{"compound": "yttrium gallium tin germanide (Y₃Ga₂SnGe)", "space_group": "No. 8", "method": "PBEsol", "average DOS within approximately ±0.4 eV of the Fermi level [states/eV per atom]": 0.572, "VRH shear modulus G [GPa]": 43.89, "VRH Young's modulus [GPa]": 110.6, "highest zone-center phonon frequency of the computed cell [cm⁻¹]": 254.7, "formation energy referenced to the C2/m phases of Y₃Ga₂Ge₂ and Y₃Ga₂Sn₂ [meV/atom]": 5.560, "νH": 0.260}
{"compound": "V5Ru6Si", "space_group": "Cmmm", "system": "neutral V vacancy (next to 8 Ru and 6 V), 36-atom cell", "method": "r2SCAN", "average DOS within approximately ±0.4 eV of the Fermi level [states/eV per atom]": 0.870}
{"compound": "La-Pt-Pd compound La₈PtPd₅", "space_group": "No. 82", "system": "neutral missing Pd atom (site 1 of 2), 28-atom cell", "method": "r²SCAN+SOC", "average DOS within approximately ±0.4 eV of the Fermi level [states/eV per atom]": 0.954}
{"compound": "Sc4AuGa3", "space_group": "P4/mmm", "system": "neutral Au-on-Ga antisite (site 1 of 2), 32-atom cell", "method": "r²SCAN+rVV10", "average DOS within approximately ±0.4 eV of the Fermi level [states/eV per atom]": 0.593}
{"compound": "α-Ti", "space_group": "P63/mmc", "system": "Rh substituting for Ti, 1 in 36", "method": "HSE06", "average DOS within approximately ±0.4 eV of the Fermi level [states/eV per atom]": 0.733}
{"compound": "Ba-Sr-Al-Sn compound Ba₃Sr₂Al₅Sn", "space_group": "No. 187", "method": "r2SCAN", "remark": "doubtful", "average DOS within approximately ±0.4 eV of the Fermi level [states/eV per atom]": 0.381}
{"compound": "Nb-Pd-Cu compound NbPdCu₄", "space_group": "No. 216", "system": "neutral missing Nb atom, 24-atom cell", "method": "HSE06", "average DOS within approximately ±0.4 eV of the Fermi level [states/eV per atom]": 0.316}
{"compound": "chromium palladium phosphide (CrPd₅P)", "space_group": "No. 123", "system": "neutral Cr self-interstitial, 28-atom cell", "method": "LDA", "average DOS within approximately ±0.4 eV of the Fermi level [states/eV per atom]": 0.678, "spin polarisation of the electronic states near the Fermi level [%]": 67.49, "total magnetization of the cell [Bohr magnetons]": 18.07, "maximum atom-resolved spin moment [Bohr magnetons]": 3.372}
{"compound": "Ba4PtPd2", "space_group": "I-42d", "method": "r²SCAN+SOC", "average DOS within approximately ±0.4 eV of the Fermi level [states/eV per atom]": 0.549}
{"compound": "Mg4Ag3", "space_group": "R-3", "system": "neutral Mg vacancy (next to 6 Ag and 8 Mg), 28-atom cell", "method": "OFR2", "average DOS within approximately ±0.4 eV of the Fermi level [states/eV per atom]": 0.321}
{"compound": "titanium niobium palladium silicide (TiNbPd₂Si₂)", "space_group": "No. 31", "system": "Si-site As (next to 2 Nb, 4 Pd and 3 Ti), 25% As", "method": "PBEsol", "remark": "doubtful: the average over energy may be far from the value at the Fermi level itself, and can even change the other way", "average DOS within approximately ±0.4 eV of the Fermi level [states/eV per atom]": 0.607}
{"compound": "PdTa2Te6", "space_group": "C2/m", "system": "neutral Te vacancy (site 1 of 3), 27-atom cell", "method": "rVV10", "average DOS within approximately ±0.4 eV of the Fermi level [states/eV per atom]": 0.429}
{"compound": "Fe-Co-Al compound Fe₄CoAl₂", "space_group": "No. 166", "system": "Al-site Pb, 1 in 8", "method": "PBEsol", "average DOS within approximately ±0.4 eV of the Fermi level [states/eV per atom]": 0.883, "spin polarisation of the electronic states near the Fermi level [%]": 3.76, "total magnetization of the cell [Bohr magnetons]": 32.23, "maximum atom-resolved spin moment [Bohr magnetons]": 2.221}
{"compound": "Sr-Ni-Ga compound SrNiGa₃", "space_group": "No. 107", "system": "Ga-site Si (6-fold site), 16.7% Si", "method": "LDA", "average DOS within approximately ±0.4 eV of the Fermi level [states/eV per atom]": 0.453}
{"compound": "PdAg2", "space_group": "Pnma", "system": "neutral Ag vacancy (site 2 of 2), 36-atom cell", "method": "HSE12s", "average DOS within approximately ±0.4 eV of the Fermi level [states/eV per atom]": 0.252}
{"compound": "Ti-Rh-Au compound Ti₃Rh₄Au", "space_group": "No. 166", "system": "neutral missing Au atom, 32-atom cell", "method": "mBEEF", "average DOS within approximately ±0.4 eV of the Fermi level [states/eV per atom]": 0.662}
{"compound": "titanium silicide (Ti₃Si₂)", "space_group": "No. 127", "method": "LDA", "average DOS within approximately ±0.4 eV of the Fermi level [states/eV per atom]": 0.812}
{"compound": "ScBiS2", "space_group": "C2/c", "system": "(010) surface, 7.3 Å film", "method": "PBEsol", "remark": "doubtful", "average DOS within approximately ±0.4 eV of the Fermi level [states/eV per atom]": 0.188}
{"compound": "Hf-Nb-In compound HfNbIn", "space_group": "No. 107", "method": "PBEsol", "average DOS within approximately ±0.4 eV of the Fermi level [states/eV per atom]": 1.023}
{"compound": "manganese platinum germanide (Mn₂PtGe)", "space_group": "No. 123", "system": "Ge-site In, 1 in 8", "method": "optPBE-vdW", "average DOS within approximately ±0.4 eV of the Fermi level [states/eV per atom]": 0.845, "spin polarisation of the electronic states near the Fermi level [%]": -38.19, "total magnetization of the cell [Bohr magnetons]": 50.46, "maximum atom-resolved spin moment [Bohr magnetons]": 3.127}
{"compound": "Sc-Pd-Ga compound ScPd₇Ga₂", "space_group": "No. 139", "system": "Pd-site Li (4-fold site), 7.14% Li", "method": "PBEsol", "average DOS within approximately ±0.4 eV of the Fermi level [states/eV per atom]": 0.265}
{"compound": "AuCu5Ga2", "space_group": "I4/mmm", "system": "neutral Au-on-Ga antisite, 32-atom cell", "method": "HSE06", "average DOS within approximately ±0.4 eV of the Fermi level [states/eV per atom]": 0.236}
{"compound": "strontium scandium antimonide (SrScSb)", "space_group": "No. 139", "system": "Sc-site Ti, 1 in 10", "method": "PBEsol", "average DOS within approximately ±0.4 eV of the Fermi level [states/eV per atom]": 0.984, "spin polarisation of the electronic states near the Fermi level [%]": 13.43, "total magnetization of the cell [Bohr magnetons]": 7.154, "maximum atom-resolved spin moment [Bohr magnetons]": 1.529}
{"compound": "Cu4O3", "space_group": "I41/amd", "method": "HSEsol", "average DOS within approximately ±0.4 eV of the Fermi level [states/eV per atom]": 0.000, "maximum atom-resolved spin moment [Bohr magnetons]": 0.715, "observed": "ordered moment 0.46 μB (single crystal, for Cu, single-crystal neutron diffraction)"}